BiY4As3 (space group No. 221) | PBEsol | GH: 48.26 GPa | E_VRH: 119.3 GPa | frequency of the highest optical mode at Γ in the computed cell: 213.0 cm⁻¹ | mixing enthalpy with respect to Fm-3m YAs and Fm-3m YBi: 73.19 meV per atom | ν_VRH: 0.236 | speed of sound (longitudinal, polycrystalline): 4.659 km s⁻¹
CoRuSi2 (space group No. 123) | PET-OMat-S (machine-learned potential) | V/N: 11.8 A^3/atom
TlNaO2 (space group No. 166), external pressure of 1.5 GPa | PBE0@PBE | calculated Eg^dir: 2.604 eV
AlCu (space group R-3m) | r²SCAN | density of electronic states g(E) within roughly 0.2 eV on either side of the Fermi level: 0.295 states/eV per atom | mean carrier speed at the Fermi energy: 9.574 10⁵ m/s | direction-averaged ωp: 8.170 eV | bare in-plane plasma frequency ωp,ab: 8.562 eV | intraband plasma frequency ωp (E ∥ c): 7.324 eV | (ρλ)_avg over directions: 7.981 10⁻¹⁶ Ω m²
cubic Li2S | PBEsol (remark: without LO-TO splitting) | maximum zone-center phonon frequency (no LO-TO splitting): 388 cm⁻¹ [measured: highest zone-centre phonon = 373 cm⁻¹ (powder, Raman spectroscopy)]
LuLi (space group Pm-3m) | PBEsol | dimensionless electron–phonon coupling λel-ph: 0.317 | electron mean free path λ (300 K): 4.934 nm
AlNi2Hf (space group No. 225), cell parameters taken from HfPd2Al | LDA | net spin moment: 0.00 μB/atom
cristobalite-like GeSe2 (space group I-42d) | PBEsol+SOC | calculated electronic band gap: 1.29 eV [measured: GeSe2 (amorphous): optical gap = 2.2 eV (optical absorption)]
B1 ScSe | LDA | elastic stiffness c44: 26.32 GPa | ν_VRH: 0.289 | speed of sound (longitudinal, polycrystalline): 5.522 km s⁻¹ | shear sound speed (polycrystalline): 3.010 km s⁻¹ | Debye temperature from elastic constants: 373.6 K
half-Heusler RhTiSb | LDA | calculated electronic band gap: 0.74 eV
PtMo (space group No. 51), biaxially strained by +1.5% in the (010) plane | LDA | V/N: 14.9 A^3/atom
ZrSiC2 (space group R3m) | PBEsol | formation energy per atom: 0.02 eV/atom
HgCsF3 (space group No. 221), cell parameters taken from CsCdF3 | LDA+SOC (remark: doubtful) | directional harmonic mean hole mass ⟨1/mh*⟩⁻¹: 0.687 m0
NbTiHf2N4 (space group No. 119) | RPBE | formation energy per atom: -1.35 eV/atom
Os (space group No. 194) | PBE+rVV10L | V/N: 14.2 A^3/atom [measured: volume = 13.99 Å³/atom (diffraction)]
ScLiS2 (space group No. 166) | PBEsol | min. optical phonon freq. at Γ (imag. as negative): 199.4 cm⁻¹ | mean κ_lat (T = 300 K): 5.875 W/(m K) | basal-plane (⊥ c) lattice thermal conductivity at T = 300 K: 7.602 W/(m K) | c-axis component of the lattice thermal conductivity tensor at 300 K: 2.422 W/(m K) | Tr(κL)/3 at 300 K with zero isotopic mass variance: 5.912 W/(m K)
C (space group No. 166), external pressure of 3 GPa | LDA | V/N: 8.3 A^3/atom [measured: C (Fd-3m) at ambient pressure: volume = 5.67 Å³/atom (diffraction)]
ordered Ge0.25Si0.75 (space group No. 156), -0.5% [0001] uniaxial strain | r²SCAN | lattice parameter a: 3.868 Å | unit-cell edge length c: 6.360 Å | D_calc: 3.161 g/cm^3 | avg. NN distance rNN: 2.365 Å | shortest Ge nearest-neighbour distance: 2.381 Å | maximum distance from Ge to its first-shell neighbors: 2.406 Å
AlBNP (space group No. 156), biaxially strained by +0.8% in the (0001) plane | PBEsol | lattice parameter a: 3.180 Å | unit-cell edge length c: 5.292 Å | D_calc: 2.965 g/cm^3 | avg. NN distance rNN: 1.772 Å | shortest B nearest-neighbour distance: 1.595 Å | maximum distance from B to its first-shell neighbors: 1.595 Å
fluorite-type SiO2 | revPBE | energy difference ΔE vs. the rutile-type polymorph: 1029 meV per atom
Sn4Ni4TiZr3 (space group No. 215) | PBE | effective mass of electrons: 0.61 m0
antiperovskite AlSc3C (space group No. 221) | PET-OMAD-S (machine-learned potential) | speed of sound (longitudinal, polycrystalline): 7.981 km s⁻¹ | shear sound speed (polycrystalline): 5.027 km s⁻¹ | Debye temperature from elastic constants: 630.5 K
rutile-type RuO2 | PBEsol | V/N: 10.3 A^3/atom [measured: volume = 10.45 Å³/atom (diffraction)]
zinc-blende GaP (space group F-43m), -3% biaxial strain in the (111) plane | MACE-MPA-0 (machine-learned potential) | V/N: 20.0 A^3/atom [measured: unstrained GaP (F-43m): volume = 20.24 Å³/atom (diffraction)]